Calculated properties

compound, space group, case, functional, result, measured
sylvanite AgAuTe4, -, -, rev-vdW-DF2, second-order elastic constant C33 91.9 GPa; second-order elastic constant C44 17.1 GPa; second-order elastic constant C66 32.7 GPa, -
cubic Ru3Sn7, Im-3m, -, DFT (PBEsol), cell length a 9.341 Å, a = 9.351 Å (Ir3Sn7 type (D8f))
Ce2O3, P-3m1, -, B3LYP, formation enthalpy -3.74 eV per atom, "formation enthalpy -435 kcal/mol, or -3.77 eV/atom (298 K, combustion calorimetry)"
Be2SiO4, R-3, -, HSE06+D3, cell length a 12.380 Å; c lattice constant 8.189 Å, "a = 12.45, c = 8.23 Å (phenakite)"
Na2SO3, P-3, -, PBE0, calculated direct gap Eg^dir 7.49 eV, -
β-sodium ferrite, -, -, r²SCAN0, V/N 13.4 Å3/atom, volume 13.60 Å³/atom (diffraction)
Zn2P2S6, C2/m, on the r2SCAN+rVV10 structure, CAM-B3LYP, calculated band gap 5.97 eV, optical gap 3.4 eV
rock-salt ZrN, Fm-3m, -, MS2, second-order elastic constant C33 569 GPa; second-order elastic constant C44 123 GPa; second-order elastic constant C66 123 GPa, "C44 138 GPa (295 K, neutron scattering)"
orthorhombic VOCl (vanadium(III) oxide chloride), Pmmn, -, HSE06+D3, formation enthalpy -2.29 eV per atom, formation enthalpy -607 kJ/mol (298.15 K)
spinel MnFe2O4, Fd-3m, -, HSE06 hybrid DFT, spin moment per Mn atom 3.96 μB; spin moment per Fe atom 4.03 μB, "ordered moment 4.6 μB (spinel, for Mn, 4.2 K, tetrahedral A-site average, about 81% Mn, rest Fe, neutron diffraction), ordered moment 4.6 μB (spinel, for Fe, 4.2 K, octahedral B site, neutron diffraction)"
alpha-samarium, R-3m, -, HSEsol, V/N 33.2 Å3/atom, volume 33.12 Å³/atom (diffraction)
orthorhombic perovskite strontium zirconium oxide, Pnma, -, DFT (PBEsol), cell length a 5.815 Å; b lattice parameter 8.162 Å; c lattice constant 5.758 Å, a = 4.088 Å (on the paper's own axes)
LuCoC2, Amm2, -, OFR2, V/N 11.2 Å3/atom, -
chalcopyrite silver indium telluride, -, -, r2SCAN meta-GGA, binding energy per atom relative to free atoms 2.83 eV per atom, cohesive energy 2.68 eV per atom (heat of atomization)
SrB4O7, Pmn21, -, AM05, V/N 8.4 Å3/atom, volume 8.42 Å³/atom (diffraction)
orthorhombic praseodymium scandate, -, -, r²SCAN+rVV10, V/N 13.0 Å3/atom, "volume 13.01 Å³/atom (298 K, diffraction)"